First-principles data

AgBaHfKS₄ (space group P4̄2c) by MACE-MPA-0 (machine-learned potential) (remark: without LO-TO splitting) => ω_max(Γ) 351 cm⁻¹
La₂Pd (space group Pnma) by PET-OMat-S (machine-learned potential) (remark: without LO-TO splitting) => ω_max(Γ) 113 cm⁻¹
C₁₈H₈N₄O₂ (space group C2/m), at 2 GPa by HSE06+D3(BJ) (remark: without LO-TO splitting) => ω_max(Γ) 3240 cm⁻¹
Cu₂LiS₄Sb (space group I4̄2m) by PET-MAD-S 1.6 (machine-learned potential) (remark: without LO-TO splitting) => ω_max(Γ) 382 cm⁻¹
cubic O₃SrTi, +2.4% biaxial strain in the (111) plane by GGA-PBEsol (remark: without LO-TO splitting) => ω_max(Γ) 511 cm⁻¹; vs observed: unstrained O3SrTi (cubic perovskite, Pm-3m): highest zone-centre phonon 546 cm⁻¹ (earlier experimental reports)
LuScGa2O6 (space group P-3) by MACE-MPA-0 (machine-learned potential) (remark: without LO-TO splitting) => ω_max(Γ) 663 cm⁻¹
Au₄B (space group R3̄m) by PET-OMAD-S (machine-learned potential) (remark: without LO-TO splitting) => ω_max(Γ) 498 cm⁻¹
Au₂MgS₃SeSi (space group Cm) by GGA-PBEsol (remark: without LO-TO splitting) => ω_max(Γ) 478 cm⁻¹
Br₆K₂ScTl (space group R3) by PET-MAD-S 1.6+D3(BJ) (machine-learned potential) (remark: without LO-TO splitting) => ω_max(Γ) 266 cm⁻¹
F₆PtTl₂ (space group P3̄m1) by LDA (remark: without LO-TO splitting) => ω_max(Γ) 570 cm⁻¹
Pb4Zn2Se5Te (space group P-3m1) by HSE (remark: without LO-TO splitting) => ω_max(Γ) 162 cm⁻¹
CaAgPb2 (space group P4/nmm) by GGA-PBEsol (remark: without LO-TO splitting) => ω_max(Γ) 171 cm⁻¹